Crystal  Symmetry  System  Theory  Remark  Result  lab value
MnPdNi2  Pmmm  on the lattice of MnFeNi2  r2SCAN meta-GGA  -  magnetic moment 0.0 μB/atom  -
antiperovskite La3InN  -  -2% biaxial strain in the (001) plane  DFT (PBEsol)  -  electronic DOS in a window of about ±0.2 eV centered on the Fermi energy 0.511 states/eV per atom; energy difference ΔE with respect to the unstrained lattice 11.24 meV per atom; average in-plane stress (σxx + σyy)/2 (tensile > 0) -3.537 GPa  -
Ga2SbCl  P-6m2  -  DFT (PBE)  doubtful: it includes the strain energy of another functional's geometry  formation energy -0.2 eV/atom  -
Ta3NbC4  R-3m  +1.5% biaxial strain in the (0001) plane  PET-MAD-S 1.6 (machine-learned potential)  -  mean atomic volume 11 A^3/atom  -
FeCoPtNi  Pmmm  -  DFT (PBEsol)  -  mean atomic volume 12 A^3/atom  -
LiGaC  F-43m  -  DFT (PBEsol)  -  me* 0.29 m₀  -
RbK3Se2  P6/mmm  -  PET-OMAD-S (machine-learned potential)  -  lowest zone-centre optic mode frequency (negative when imaginary) -35.14 cm^-1  -
InGaAl2N4  I-4  +2.4% uniaxial strain along [100]  GW (G₀W₀@PBE)  -  calculated energy gap 3.4 eV  -
Si7C4Ge3  R3m  -  r2SCAN meta-GGA  -  calculated energy gap 0.0 eV  -
CsCuVN2  P-4m2  on the lattice of RbCuVN2  DFT (PBEsol)  -  mean NN distance 2.150 Å; average Cs-site bond length (10 nearest neighbors) 3.211 Å  -
Er2Co17B3  R-3m  -  DFT (PBE)  -  lattice constant a 8.563 Å; unit-cell parameter c 12.25 Å  -
CdHg2Te3  C2  -  r2SCAN meta-GGA  doubtful  orientationally averaged electronic relative permittivity εr,∞ 10.48; polarization-averaged long-wavelength refractive index 3.237  -
In2GaAlP4  P-4m2  +0.5% biaxial strain in the (001) plane  GW (G₀W₀@PBE)  -  calculated minimum vertical band gap 1.945 eV  -
rock-salt CdS  Fm-3m  -  DFT (PBE)  -  calculated density 5.767 g/cc; mean NN distance 2.750 Å; lattice constant a 5.500 Å; average Cd-site bond length (6 nearest neighbors) 2.750 Å  a = 5.464 Å (powder); CdS (greenockite, P63mc): density 4.819 g/cm³
Hf3Ti2NbN6  Amm2  +4.5% uniaxial strain along [100]  DFT (PBE)  -  electronic DOS in a window of about ±0.4 eV centered on the Fermi energy 0.399 states/eV per atom  -
cubic CaTiO3  Pm-3m  at 1.5 GPa  DFT (PBEsol)  -  mean atomic volume 11 A^3/atom  CaTiO3 (Pnma) at ambient pressure: volume 11.18 Å³/atom (diffraction)